Ba3Y2S6 in I4/mmm by hybrid DFT (HSE06) → theoretical direct gap E_g,dir 2.570 eV
VIr3 in P6_3/mmc by DFT (r2SCAN) → ρ(300 K) 12.1 micro-ohm cm
HgCu4 in I4/m by PET-OMat-S (machine-learned potential) → softest optical mode frequency at q = 0 (negative if unstable) 94.99 cm^-1
layered perovskite K2ZnF4 by DFT-PBEsol → cell volume per atom 15.4 Å³/atom [experimental value: volume = 15.42 Å³/atom (diffraction)]
ZrSnO4 in I-4m2, ε_biax = +0.8% in the (001) plane by hybrid DFT (HSE06) → theoretical direct gap E_g,dir 5.202 eV
NbRhCoZn in I-4m2, pressurized to 20 GPa by hybrid DFT (HSE06) → theoretical electronic band gap 0.00 eV
wurtzite InP in P63mc, -4.5% biaxial strain in the (10-10) plane by evGW0@PBEsol → theoretical electronic band gap 1.17 eV [experimental value: InP (P63mc): band gap = 1.42 eV (nanostructure, 300 K, photoluminescence)]
Ba2MgS3 in P-3m1 by DFT-PBEsol → cell volume per atom 26.4 Å³/atom